Calculated properties

When NiPtCuSn in F-43m is calculated with DFT-r2SCAN, the reflectance dip wavelength is 420 nm and the reflectivity at the dip is 34 %.
When CuZnF5 in C2/c is calculated with DFT-r2SCAN, the net spin moment is 0.00 μ_B/atom.
When Bi2CdS4 in C2/m is calculated with r²SCAN+rVV10, the second-order elastic constant C11 is 70.9 GPa, the second-order elastic constant C12 is 30.1 GPa, the second-order elastic constant C13 is 27.7 GPa, the second-order elastic constant C22 is 95.9 GPa, the second-order elastic constant C23 is 25.4 GPa and the second-order elastic constant C33 is 53.7 GPa.
When Mg2MnNbO6 in P1 is calculated with DFT-HSE06, the theoretical direct gap E_g^dir is 2.89 eV.
When Y6Ag5Sn in Immm is calculated with DFT-r2SCAN, the hyperbolic bandwidth is 0.00 eV and the avg. Im ε_inter for λ from 800 to 2500 nm is 28.
We ran DFT-r2SCAN on BaAl2Ge2O8 in C2/c and found that its volume is 15.2 A^3/atom. Experimentally, it has a volume of 15.11 Å³/atom (diffraction).
We ran DFT-r2SCAN on ScPdGa2 in Cmcm and found that its volume-normalized absorption cross section of a small nanosphere in water (400–700 nm) is 16 μm²/μm³ and its volume-normalized absorption cross section of a small nanosphere in water (700–1350 nm) is 5.6 μm²/μm³.
We ran DFT-r2SCAN on BaAu5In2 in Pnma and found that its average net Bader charge per Ba atom is 1.42 e, its average net Bader charge per Au atom is -0.57 e and its average net Bader charge per In atom is 0.71 e.
We ran r²SCAN+rVV10 on potassium hexabromopalladate(IV) in Fm-3m and found that its energy above hull (E_hull) is 0.0 meV atom⁻¹, its energy of cohesion is 2.79 eV atom⁻¹ and its ρ_calc is 4.18 g cm⁻³.
We ran r²SCAN+rVV10 on CdInAsS in R3m and found that its m_e* (∥ ab) is 0.065 m_e and its electron effective mass along [001] is 0.094 m_e.
We ran DFT-r2SCAN on Zn6Ga5Al in C2/m and found that its interband ε_2 at 3 eV is 13 and its interband ε_2 at 5 eV is 1.8.
We ran r²SCAN+rVV10 on C14H22O2 in P2_1 and found that its theoretical E_g is 4.15 eV.
When Mg2In in Pmmn is calculated with DFT-r2SCAN, the bulk modulus K is 46 GPa.
When C18H26N2O14S2 in P-1 is calculated with r²SCAN+rVV10, the nearest-neighbour bond length d(H–O) is 0.98 Å, the nearest-neighbour bond length d(H–N) is 1.03 Å, the nearest-neighbour bond length d(C–H) is 1.08 Å, the nearest-neighbour bond length d(C–O) is 1.24 Å, the nearest-neighbour spacing d(C–C) is 1.38 Å and the nearest-neighbour bond length d(O–S) is 1.45 Å.
When Co5Ir2 in C2/m is calculated with DFT-r2SCAN, the average net Bader charge per Co atom is 0.31 e and the average net Bader charge per Ir atom is -0.76 e.
We ran r²SCAN+rVV10 on C12H16N2OS in P-1 and found that its nitrogen 2p occupation number per atom is 3.6, its mean energy of the filled nitrogen 2p states measured from the valence band edge is -6.03 eV, its sulfur 3p occupation number per atom is 4.4 and its mean energy of the filled sulfur 3p states measured from the valence band edge is -1.14 eV.